Calculated properties

(100)-oriented alpha-cesium hydrogen difluoride surface, 12.2 Å film | r2SCAN | ionization energy: 7.96 eV
Cd4Zn4SbSe5Te2 (#25), far pair | r2SCAN+D3(BJ) (remark: doubtful: it includes the strain energy of another functional's geometry) | pair interaction energy E_int (negative values indicate attraction): -0.308 eV
Zn4GeSiO8 (#82), neutral oxygen self-interstitial, 42-atom cell, from the pure elements | r2SCAN | formation enthalpy: 2.05 eV
Ba2ZrPbO6 (P4/mmm), N substituting for O (next to 2 Pb), 1 in 24 | PBE | lattice constant a: 6.057 Å | cell length c: 4.295 Å | mean dopant-site bond length (CN = 2): 2.160 Å | per-atom volume change ΔV/V0: 0.546 %
fcc titanium, substitutional hafnium impurity, 1 in 27 | AM05 | density of states N(E) averaged over approximately EF ± 0.4 eV: 1.700 states/eV per atom
ordered Ga0.75Al0.25N (#6) | GW (G0W0 from PBE) | calculated energy band gap: 3.67 eV [experimental value: Ga0.75Al0.25N (alloy, P63mc): band gap = 3.95 eV (film, 106 nm, 300 K, spectroscopic ellipsometry)]
(11-20)-oriented Al2AsBi surface (#160), 8.4 Å film | PBE+D3 | E_vac − E_CBM: 3.81 eV
bulk Janus 3R-MoSSe, free-standing 2D crystal, 4 layers | r2SCAN+D3(BJ) | calculated energy band gap: 0.00 eV [experimental value: MoSSe (Janus 1H monolayer, P3m1): optical gap = 1.75 eV (monolayer, 77 K, photoluminescence)]
rock-salt zirconium mononitride (#225), carbon substituting for nitrogen, 1 in 16 | PBE (remark: doubtful: it includes the strain energy of another functional's geometry) | energy of substitution: 1.40 eV
Fe2Ni3, (001) film, about 13 Å thick ({110} on the underlying cubic axes), with Pd for the outermost Ni | AM05 | density of states N(E) averaged over approximately EF ± 0.2 eV: 0.947 states/eV per atom | spin polarization around the Fermi energy: -69.70 % | maximum spin magnetic moment on a single atom: 2.915 μB
NbW2S3Se3, neutral tungsten monovacancy (site 2 of 2) in a sheet, 27-atom cell | optB88-vdW | workfunction: 5.76 eV
(11-20)-oriented CuPt-ordered In0.5Ga0.5P surface (#160), 4.0 Å film | LDA | ionization energy: 5.09 eV
PbSnS2 (Amm2), sheet, 1 layer | LDA (remark: doubtful) | ionization energy: 4.27 eV
In3PSb2 (#156), tellurium substituting for antimony (site 1 of 2), 1 in 8 | r2SCAN | density of states N(E) averaged over approximately EF ± 0.4 eV: 0.121 states/eV per atom
Hg3Zn3TeSe5 (#157) | PET-MAD-S 1.6 (machine-learned potential) | Voigt–Reuss–Hill shear modulus: 18.23 GPa | VRH-averaged elastic modulus E: 48.78 GPa | largest normal-mode wavenumber at the simulation cell's Brillouin-zone center: 203.5 cm⁻¹ | mixing energy relative to HgZnSe2 and HgZnTe2 in the P3m1 structure: -0.891 meV per atom
Mg3ZnO4 (P4/mmm), (110) surface, 10.6 Å film | MACE-MPA-0 (machine-learned potential) | surface energy: 0.68 J m⁻²